Computed values

Ni3Sn-type InSc3 by DFT (PBE) => a-axis length 6.436 Å, cell length c 5.195 Å [experiment: a = 6.421 Å (Ni3Sn type)]
ordered Cd0.5Hg0.5Se (P3m1) by DFT (PBE) => a-axis length 4.413 Å, cell length c 7.202 Å, density ρ 6.439 g/cm³, nearest-neighbor distance averaged over all atoms 2.698 Å, shortest interatomic distance 2.691 Å
In2SeS (Cm), sheet, 1 layer by PET-OMat-S+D3(BJ) (machine-learned potential) => formation energy -0.48 eV per atom
AlGa2InO6 (Cm) by SevenNet-0 (machine-learned potential) => Debye temperature derived from elastic moduli 479.0 K
WC-type NbN (P-6m2), (11-20) surface, 5.9 Å film by DFT (PBE) => work function φ 4.01 eV [experiment: NbN (phase not stated): work function = 3.92 eV]
Co (Fm-3m) by EAM (force field) => cell volume per atom 11.2 A^3/atom [experiment: volume = 11.13 Å³/atom (diffraction)]
TaC, slab cut parallel to the (110) plane, about 9 Å thick, with Nb for the outermost Ta by DFT (r2SCAN) => work function φ 3.74 eV
Pd4TeSeS6 (P1) by rev-vdW-DF2 (remark: doubtful: it relaxed to a cell whose proportions differ from the given one's by over 8%) => formation energy -0.34 eV per atom
rock-salt ScN by PET-OMAD-S+D3(BJ) (machine-learned potential) => modulus of rigidity (Hill average) 175.5 GPa, Hill Young's modulus EH 409.4 GPa, elastic constant C11 450.2 GPa, elastic constant C12 81.76 GPa, elastic constant C44 169.8 GPa, Hill-averaged Poisson ratio 0.167
Ni3P2Cl2 (C2/m) by PET-OMat-S (machine-learned potential) => formation energy -0.43 eV per atom
Al3P2As (P3m1), (11-20) surface, 5.9 Å film by DFT (r2SCAN) => calculated smallest direct gap 0.676 eV
TaCu3SeS3 (R3m) by DFT (r2SCAN) (remark: doubtful: it includes the strain energy of another functional's geometry) => formation energy -0.71 eV per atom